PBE run on tetragonal VFeN₂ in P4̄m2 finished: calculated VBM–CBM gap = 0.00 eV
SevenNet-l3i5 (machine-learned potential) run on cubic Sr₂NiReO₆ in Fm3̄m finished: mean atomic volume = 12.6 Å³ per atom; vs expt.: Sr2NiReO6 (I4/m): volume 12.17 Å³/atom (diffraction)
PBE+D4 run on cubic S (sulfur) in Pm3̄m finished: average DOS within approximately ±0.2 eV of the Fermi level = 0.451 states/eV per atom, average Fermi velocity = 14.88 10⁵ m/s
PET-OMat-S (machine-learned potential) run on trigonal Nb₂CN in P3m1 finished: mean atomic volume = 11.1 Å³ per atom
Stillinger-Weber (force field) run on trigonal Cd₂SSe in P3m1 finished: mean atomic volume = 26.2 Å³ per atom
MACE-MPA-0 (machine-learned potential) run on Zr3Si3N8 in C2 (remark: without LO-TO splitting) finished: highest optical phonon frequency at Γ = 761 1/cm
PBE run on cubic perovskite magnesium metastannate finished: mean atomic volume = 13.0 Å³ per atom
CHGNet 0.3.0 (machine-learned potential) run on trigonal ZrWMo₄N₆ in P3m1, uniaxially strained by -1.5% along [11̄00] finished: mean atomic volume = 10.5 Å³ per atom
PBE run on cubic perovskite lead titanate, optimization started from an orthorhombic Pmmm cell finished: mean atomic volume = 12.4 Å³ per atom; vs expt.: PbTiO3 (P4mm): volume 12.67 Å³/atom (158 K, diffraction)
PET-MAD-S 1.6 (machine-learned potential) run on rhombohedral MgAl in R3̄m finished: mean atomic volume = 18.8 Å³ per atom
PBE+D3(BJ) run on cubic In₃Bi in Fm3̄m (remark: doubtful) finished: average Fermi velocity = 9.700 10⁵ m/s
HSE06@PBE run on Ga4Te2SeS in Pm finished: calculated VBM–CBM gap = 1.03 eV
PBE run on tetragonal RbLaSi₂O₆ in P4/mmm (remark: doubtful) finished: directionally averaged hole effective mass (harmonic mean) = 0.979 m_e
HSE06@PBE run on monoclinic BaNCSCl in P2₁/m finished: calculated VBM–CBM gap = 5.33 eV
MACE-MPA-0 (machine-learned potential) run on trigonal CuAl₅ in P3̄m1, uniaxially strained by -1.5% along [0001] (remark: without LO-TO splitting) finished: highest optical phonon frequency at Γ = 277 1/cm
PBE run on tetragonal LaLuAl₂O₆ in I4̄2m, +1.5% biaxial strain parallel to (001) finished: a = 5.372 Å, c lattice constant = 7.482 Å, crystallographic density Dx = 7.134 g/cc, mean nearest-neighbor separation = 2.005 Å, shortest Al nearest-neighbour distance = 1.870 Å, distance from aluminum to the furthest atom in its first coordination sphere = 1.952 Å